At the revPBE level, ScGa2AlO6 (space group Cm) shows a theoretical largest E_g near the Fermi energy of 2.781 eV and a theoretical energy gap between occupied and unoccupied states of 2.781 eV.

When LiSi2N3 (Cmc21) is measured, the optical gap is 6.4 eV (the energy of exciton creation, at an unstated temperature, by diffuse reflectance). According to DFT (r2SCAN), LiSi2N3 (space group Cmc21, No. 36) has a theoretical largest E_g near the Fermi energy of 5.745 eV and a theoretical energy gap between occupied and unoccupied states of 5.745 eV.

According to optB88-vdW, the (11-20) face of TaSiC2 (space group R3m, No. 160) (6.4 Å thick film) has a theoretical band gap of 0.2 eV.

According to DFT (PBE), YNbO4 (space group P2/c, No. 13) has an orientationally averaged effective hole mass (harmonic average) of 1.775 m₀.

At the DFT (LDA) level, the (010) surface of NaAgH2F4 (space group C2/m) (8.8 Å film) shows an ionization potential (IP) of 6.1 eV.

According to r²SCAN+rVV10, the (100) surface of Pb4TeSSe2 (space group I4/mmm) (9.2 Å film) has an ionization potential (IP) of 4.3 eV.

At the DFT (PBEsol) level, the (10-10) face of CoCu (space group P63/mmc, No. 194) (8.5 Å thick film) shows a work function φ of 4.9 eV.

According to PBE+D3, SiGe3O8 (space group Immm) (remark: doubtful: it includes the strain energy of another functional's geometry) has an enthalpy of formation of -1.9 eV/atom.